r2SCAN meta-GGA run on rhombohedral ordered Mg₀.₅Zn₀.₅S₀.₅Se₀.₅ (space group R3m, rhombohedral), at 1.5 GPa (remark: without LO-TO splitting) finished: maximum zone-center phonon frequency (no LO-TO splitting) = 398 cm-1
DFT (PBEsol) run on orthorhombic AlBAsSb (space group Pmm2, orthorhombic), +4.5% uniaxial strain along [001], other dimensions held finished: calculated band gap = 0.00 eV
HSE12 run on cubic IrSn₂ intermetallic (space group Fm3̄m, cubic) finished: calculated band gap = 0.00 eV [observed: band gap = 0 eV (a metal, no gap)]
optB88-vdW run on monoclinic TeS₂ (space group C2, monoclinic) finished: calculated band gap = 1.32 eV
HSE06 hybrid DFT run on CaAgO2 (space group P4/mmm) finished: atomic volume = 13.5 Å3/atom
DFT (PBEsol) run on rhombohedral ZrSn₃S₈ (zirconium tin sulfide) (space group R3̄m, rhombohedral) finished: E_f = -0.67 eV per atom
DFT (PBEsol) run on orthorhombic K₃AlP₂ (potassium aluminum phosphide) (space group Ibam, orthorhombic), +0.8% biaxial strain in the (001) plane (remark: doubtful) finished: mean electronic dielectric constant ε∞ = 6.035, isotropically averaged refractive index n(λ → ∞) = 2.457
PET-MAD-S 1.6 (machine-learned potential) run on Sn5Ge4Si (space group Imm2) finished: atomic volume = 28.5 Å3/atom
PET-OMAD-S+D3(BJ) (machine-learned potential) run on trigonal Cd₅ZnS₄Se₂ (space group P3m1, trigonal) finished: E_f = -0.61 eV per atom
DFT-LDA run on In2ScAlO6 (space group R-3) (remark: doubtful: it includes the strain energy of another functional's geometry) finished: E_f = -2.64 eV per atom
r2SCAN-L run on monoclinic ordered Mg₀.₂₅Cd₀.₂₅Hg₀.₂₅Zn₀.₂₅Te (space group Pm, monoclinic) finished: E_f = -0.54 eV per atom
DFT (PBEsol) run on Cs2KInBr4 (space group P2/m), at 4.5 GPa finished: atomic volume = 33.1 Å3/atom
r2SCAN meta-GGA run on rhombohedral BiGaF₆ (bismuth gallium fluoride) (space group R3̄, rhombohedral) (remark: doubtful: it relaxed to a cell whose proportions differ from the given one's by over 8%) finished: atomic volume = 14.5 Å3/atom
DFT-LDA run on monoclinic Ag₂CdSiSeTe₃ (space group Cm, monoclinic) finished: atomic volume = 27.9 Å3/atom
MACE-MPA-0 (machine-learned potential) run on PtCo2Si2 (space group P4/mbm) finished: minimum optical phonon frequency ω_min at the Γ point (imaginary modes negative) = 49.59 cm-1
PBEsol+DMFT run on tetragonal MgTaRh₂ intermetallic (space group P4/mmm, tetragonal) finished: maximum dynamically screened moment of a d shell in the paramagnetic state = 0.053 μB, maximum instantaneous local moment of a d shell = 1.157 μB, quasiparticle mass enhancement = 1.056
HSE06 hybrid DFT run on orthorhombic PdNi₃Si₄ (palladium nickel silicide) (space group Amm2, orthorhombic), +2% biaxial strain in the (100) plane finished: mean density of states in a window of roughly ±0.2 eV centred on EF = 0.200 states/eV per atom
r2SCAN meta-GGA run on trigonal SrZnO₂ (strontium zinc oxide) (space group P3₁21, trigonal) finished: atomic volume = 15.2 Å3/atom [observed: SrZnO2 (Pnma): volume = 13.90 Å³/atom (diffraction)]
HSE06 hybrid DFT run on hexagonal ordered CaCuAs₀.₅Sb₀.₅ (space group P6̄m2, hexagonal) (remark: doubtful) finished: calculated minimum direct band gap = 0.571 eV
HSE06 hybrid DFT run on tetragonal MoAg₂Cu intermetallic (space group I4/mmm, tetragonal) finished: minimum optical phonon frequency ω_min at the Γ point (imaginary modes negative) = 135.5 cm-1
optB88-vdW run on monoclinic CsKWO₂F₄ (space group Cm, monoclinic) finished: calculated band gap = 2.37 eV
r2SCAN meta-GGA run on monoclinic RbLiZnS₂ (rubidium lithium zinc sulfide) (space group C2/c, monoclinic) finished: atomic volume = 22.3 Å3/atom
r2SCAN meta-GGA run on rhombohedral ordered Ga₀.₄Al₀.₂In₀.₄As (space group R3m, rhombohedral), on the lattice of Ga2AlIn2Sb5 (remark: without LO-TO splitting) finished: maximum zone-center phonon frequency (no LO-TO splitting) = 288 cm-1
rev-vdW-DF2 run on 3R-WS2 (space group R3m), +1.2% uniaxial strain along [1-100] finished: atomic volume = 18.1 Å3/atom [observed: unstrained WS2 (R3m): volume = 17.74 Å³/atom (diffraction)]
DFT (PBEsol) run on monoclinic Rb₂YScSe₄ (rubidium yttrium scandium selenide) (space group P2/m, monoclinic) finished: minimum optical phonon frequency ω_min at the Γ point (imaginary modes negative) = 58.78 cm-1, mean electronic dielectric constant ε∞ = 6.161, isotropically averaged refractive index n(λ → ∞) = 2.482
SevenNet-l3i5 (machine-learned potential) run on trigonal TiGe₂O₆ (space group P3̄1m, trigonal) finished: E_f = -2.03 eV per atom
SevenNet-l3i5 (machine-learned potential) run on orthorhombic TaV₂C (tantalum vanadium carbide) (space group Cmcm, orthorhombic) finished: minimum optical phonon frequency ω_min at the Γ point (imaginary modes negative) = 85.02 cm-1
MN12-L run on monoclinic LaBiO₂Se (space group P2₁/m, monoclinic), -3% uniaxial strain along [001] finished: calculated band gap = 2.39 eV
DFT (PBEsol) run on rhombohedral CuGeAsS (space group R3m, rhombohedral) finished: atomic volume = 19.7 Å3/atom
PBEsol+D3(BJ) run on tetragonal ordered Cs₀.₅K₀.₅NaTe (space group P4mm, tetragonal) finished: calculated band gap = 1.81 eV
DFT (PBEsol) run on tetragonal Ba₂Sr₄ZrO₈ (barium strontium zirconium oxide) (space group I4/mmm, tetragonal) finished: bulk modulus B0 = 88 GPa
DFT-LDA run on orthorhombic Cd₂MgS₂Te (space group Imm2, orthorhombic) finished: calculated minimum direct band gap = 1.099 eV